Within HSE, monoclinic Cr₃O₅ (chromium oxide) (C2/c) is found to have a formation energy from the elements of -2.2 eV atom⁻¹.
Within r²SCAN, hexagonal Sc₃N (scandium nitride) (P6₃22) is found to have a formation energy from the elements of -1.0 eV atom⁻¹.
Within r²SCAN, PtTi4N3 (R-3m) is found to have a formation energy from the elements of -1.7 eV atom⁻¹.
triclinic BaGeO₂ (P1̄) was studied in r²SCAN, where its formation energy from the elements equals -2.3 eV atom⁻¹.
Within r²SCAN, triclinic YScZrO₅ (yttrium scandium zirconium oxide) (P1̄) is found to have a formation energy from the elements of -3.8 eV atom⁻¹.
β-potassium silyl was studied in r2SCANh, where its formation energy from the elements equals -0.2 eV atom⁻¹.
Within r²SCAN, monoclinic NbWO₄ (niobium tungsten oxide) (P2₁) is found to have a formation energy from the elements of -2.4 eV atom⁻¹.
monoclinic BaPdAl₂O₅ (barium palladium aluminum oxide) (Pc) was studied in r²SCAN, where its formation energy from the elements equals -2.6 eV atom⁻¹.
hexagonal Ru₃Rh intermetallic (P6₃/mmc) was studied in r²SCAN, where its formation energy from the elements equals 0.0 eV atom⁻¹.
orthorhombic Ba₂Sc₂Se₅ (barium scandium selenide) (Ima2) was studied in r²SCAN, where its formation energy from the elements equals -2.1 eV atom⁻¹.
Within r²SCAN, cubic PbCl₂ (lead dichloride) (Fm3̄m) is found to have a formation energy from the elements of -1.4 eV atom⁻¹. Measurements on PbCl2 (Pnma) find a formation enthalpy of -359.5 kJ/mol, or -1.242 eV per atom (at 298 K).
trigonal Na₂Si (sodium silicide) (P3₁21) was studied in r²SCAN, where its formation energy from the elements equals 0.1 eV atom⁻¹.
rhombohedral RhZn₃As₃ (rhodium zinc arsenide) (R3̄) was studied in r2SCAN+rVV10, where its formation energy from the elements equals 0.0 eV atom⁻¹.
Within r²SCAN, triclinic KCuCl₂F (P1̄) is found to have a formation energy from the elements of -1.7 eV atom⁻¹.
triclinic AgHg₆InSi₄O₄F₂₄ (P1) was studied in r²SCAN, where its formation energy from the elements equals -2.4 eV atom⁻¹.
triclinic AlNbIrTe₅ (aluminum niobium iridium telluride) (P1̄) was studied in r2SCAN+rVV10, where its formation energy from the elements equals -0.3 eV atom⁻¹.
triclinic BaWC₂ (barium tungsten carbide) (P1) was studied in r2SCAN+rVV10, where its formation energy from the elements equals 0.0 eV atom⁻¹.
tetragonal Fe₂CuBe₂Al intermetallic (P4/mmm) (spin-restricted) was studied in r²SCAN, where its formation energy from the elements equals 0.0 eV atom⁻¹.
Within r²SCAN, MgScAlSiN4 (Pc) is found to have a formation energy from the elements of -1.5 eV atom⁻¹.
tetragonal Mn₂Au₃Sb₃ (manganese gold antimonide) (I4̄m2) was studied in r2SCAN+rVV10, where its formation energy from the elements equals -0.1 eV atom⁻¹.
Within r2SCAN+rVV10, cubic ZrS₂ (zirconium disulphide) (Fd3̄m) is found to have a formation energy from the elements of -1.8 eV atom⁻¹. Measurements on ZrS2 (P-3m1) find a formation enthalpy of -135.3 kcal/mol (298 K).
Within r2SCAN+rVV10, orthorhombic SrZr₂VN₅ (strontium zirconium vanadium nitride) (Pnma) is found to have a formation energy from the elements of -1.6 eV atom⁻¹.
trigonal Zn₃In₂O₄ (zinc indium oxide) (P3̄m1) was studied in r²SCAN, where its formation energy from the elements equals -1.4 eV atom⁻¹.
orthorhombic Ba₃HfO₅ (barium hafnium oxide) (Immm) was studied in r²SCAN, where its formation energy from the elements equals -3.2 eV atom⁻¹.
orthorhombic Co₃SnSi (cobalt tin silicide) (Pmc2₁) was studied in r²SCAN, where its formation energy from the elements equals -0.1 eV atom⁻¹.
rhombohedral ordered In₀.₅Al₀.₅Te (R3m) was studied in r2SCAN+rVV10, where its formation energy from the elements equals -0.4 eV atom⁻¹.
monoclinic Ge₂Si (C2/m) was studied in r²SCAN, where its formation energy from the elements equals 0.0 eV atom⁻¹.
MoNi3P5 (Pmn21) was studied in r2SCAN+rVV10, where its formation energy from the elements equals -0.5 eV atom⁻¹.
Within r2SCAN+rVV10, MgSb2SiTe6 (Pm) (no spin) is found to have a formation energy from the elements of -0.2 eV atom⁻¹.
Within r²SCAN, orthorhombic Ge₂RuO₆ (Pbcn) is found to have a formation energy from the elements of -1.5 eV atom⁻¹.
tetragonal Co₃Rh₄ZnAl₄ intermetallic (P4/mmm) was studied in r²SCAN, where its formation energy from the elements equals -0.7 eV atom⁻¹.
Within r²SCAN, tetragonal Zr₃TaMoTc₃C₄ (P4mm) is found to have a formation energy from the elements of -0.6 eV atom⁻¹.